Computed values

We ran DFT (r2SCAN) on Cu5BaSb3 [Cmcm] and found that its density is 7.46 g/cm3, its signed distance to the hull of all other phases (positive above) is 48 meV atom⁻¹, its cohesive energy is 3.50 eV/atom and its density of states at the Fermi level is 0.34 per eV per atom.
Measurements on RbAlO2 (Fd-3m) find a volume of 15.47 Å³/atom (diffraction). When RbAlO2 [Fd-3m] is calculated with hybrid DFT (HSE06), the V/N is 16.2 A^3/atom.
Experiment gives CoGe (Ni3Sn4 type, C2/m) a density of 8.24 g/cm³ (pycnometric). When CoGe [P6/mmm] is calculated with DFT (r2SCAN), the density is 8.11 g/cm3, the signed distance to the hull of all other phases (positive above) is 42 meV atom⁻¹, the cohesive energy is 4.37 eV/atom and the density of states at the Fermi level is 0.33 per eV per atom.
We ran DFT (r2SCAN) on NbCo [Pm-3m] and found that its largest local moment is 1.71 μB, its μ_0M_s is 0.74 T, its spin polarization ratio at the Fermi energy (absolute value) is 25 % and its min(E_non-FM) − EFM is 43 meV per magnetic atom.